Simulation summary

With DFT (PBEsol), we obtain for Mn5As (space group Cmmm) (remark: doubtful) a volume per atom of 11.2 Å³ per atom.

With r2SCAN+D3(BJ), we obtain for HfSSe (space group P3m1) (+2% equibiaxial strain in (0001)) a volume per atom of 24.5 Å³ per atom.

Calculations on NbOCl2Br (space group C2/m) with r2SCAN+D3(BJ) yield a volume per atom of 24.1 Å³ per atom.

With PET-OMat-S (machine-learned potential), we obtain for ordered Hf0.5Zr0.5Mn2 (space group F-43m) (-1% uniaxial deformation along [110]) a volume per atom of 14.2 Å³ per atom.

Experiment gives unstrained WB (I41/amd) a volume of 10.27 Å³/atom (diffraction). With HSE06 hybrid DFT, we obtain for beta-WB (space group Cmcm) (+1% uniaxial strain along [001]) a volume per atom of 10.3 Å³ per atom.

With PBEsol+D3, we obtain for RbTlS (space group P3m1) a volume per atom of 32.8 Å³ per atom.

With HSE06 hybrid DFT, we obtain for MnFe2Al3 (space group P4/mmm) (at 8 GPa) a volume per atom of 11.9 Å³ per atom.

Calculations on IrNiSi2 (space group Pmc21) with HSE06 hybrid DFT yield a volume per atom of 13.0 Å³ per atom.

Calculations on ordered Cu2ZnSiSe3.5S0.5 (space group Pm) with PET-OMAD-S (machine-learned potential) yield a volume per atom of 20.3 Å³ per atom.

With CHGNet 0.3.0 (machine-learned potential), we obtain for LiSrP (space group P-6m2) (+2.4% biaxial strain in the (11-20) plane) a volume per atom of 23.4 Å³ per atom.

When SiC (F-43m) is measured, the volume is 10.35 Å³/atom (diffraction). Calculations on β-SiC with AFQMC yield a volume per atom of 10.4 Å³ per atom.

With HSE06 hybrid DFT, we obtain for La3Y3Bi3Te2Se (space group Cm) (4 GPa) a volume per atom of 29.8 Å³ per atom.

With r2SCAN meta-GGA, we obtain for ordered Sc0.25In0.25Al0.5N (space group P2/m) a volume per atom of 10.1 Å³ per atom.

With rev-vdW-DF2, we obtain for CdSnSSe (space group P-6m2) a volume per atom of 24.9 Å³ per atom.

With HSE06 hybrid DFT, we obtain for Na2TiCrS4 (space group P2/m) a volume per atom of 18.4 Å³ per atom.

With HSE06 hybrid DFT, we obtain for Nb2WZn (space group P4/mmm) a volume per atom of 16.5 Å³ per atom.